DFT results

tetragonal thallium indium diselenide by LDA -> energy of formation -0.5 eV per atom
As2SrZn2 (P-3m1) by PBEsol -> energy of formation -0.6 eV per atom
Al3InP4 (P-43m) by PBE -> energy of formation -0.5 eV per atom
In2GaN3 (P-3m1) by PBEsol -> energy of formation 0.1 eV per atom
CMoNTa (P3m1) by BLYP -> energy of formation -0.4 eV per atom
IrRuTiW (P4mm) by r2SCAN -> energy of formation -0.2 eV per atom
RhRu (P-3m1) by r2SCAN -> energy of formation 0.0 eV per atom
defect chalcopyrite cadmium thiogallate by LDA -> energy of formation -0.8 eV per atom
L12 Pt3Y (Pm-3m) by PET-OMat-S (machine-learned potential) -> energy of formation -1.0 eV per atom [experimental value: formation enthalpy -347.6 kJ/mol (direct synthesis calorimetry)]
HfZr2N3 (I4/mmm) by MACE-MPA-0 (machine-learned potential) -> energy of formation -1.8 eV per atom
CTiW (I-4m2) by PW91 -> energy of formation -0.4 eV per atom
NaCl-type scandium bismuthide by r2SCAN (remark: doubtful: it includes the strain energy of another functional's geometry) -> energy of formation -0.9 eV per atom
TiW2 (P-3m1) by LDA -> energy of formation -0.1 eV per atom
Ti3CdC (Pm-3m) by r2SCAN -> energy of formation -0.5 eV per atom
Cr3Si-type AlMo3 by BLYP -> energy of formation -0.2 eV per atom
CoCuAl2 (Fm-3m) by PBEsol -> energy of formation -0.4 eV per atom
AlCHfN (P3m1) by PET-OMAD-S (machine-learned potential) -> energy of formation -0.4 eV per atom
CaFSbZn (P4/nmm) by PBEsol -> energy of formation -1.7 eV per atom
C2MoNbTi (R3m) by r2SCAN -> energy of formation -0.6 eV per atom
half-Heusler NiSiTi by PET-OMat-S (machine-learned potential) -> energy of formation -0.8 eV per atom
rubidium azide (P4/mmm) by PBEsol -> energy of formation -0.2 eV per atom [experimental value: RbN3 (I4/mcm): formation enthalpy -0.4184 kJ/mol (298 K, tabulated standard enthalpy of formation)]
Rh3Ti (Pm-3m) by LDA -> energy of formation -0.6 eV per atom
K5Na3O4 (P-43m) by PBEsol -> energy of formation -1.1 eV per atom
N2NbTa (P-6m2) by AM05 -> energy of formation -1.3 eV per atom
TiWIrAl (F-43m) by LDA -> energy of formation -0.4 eV per atom
K2PdCl4 (P4/mmm) by PBE (remark: doubtful: it includes the strain energy of another functional's geometry) -> energy of formation -1.4 eV per atom [experimental value: formation enthalpy -1095 kJ/mol (298.15 K)]
W7Mo (Pm-3) by PBEsol -> energy of formation 0.1 eV per atom
NbWMo (I4mm) by SevenNet-l3i5 (machine-learned potential) -> energy of formation -0.1 eV per atom
vacancy-ordered double perovskite cesium hexachlorotungstate(IV) by PET-MAD-S 1.6 (machine-learned potential) -> energy of formation -1.6 eV per atom [experimental value: formation enthalpy -1446 kJ/mol (298 K, combustion calorimetry)]
B2 ruthenium aluminide (Pm-3m) by r2SCAN -> energy of formation -0.7 eV per atom [experimental value: formation enthalpy -124 kJ/mol (give or take 0.017, by direct synthesis calorimetry)]
AlCNb (P4/nmm) by SevenNet-0 (machine-learned potential) -> energy of formation -0.3 eV per atom
Li2CuGe (F-43m) by LDA -> energy of formation -0.4 eV per atom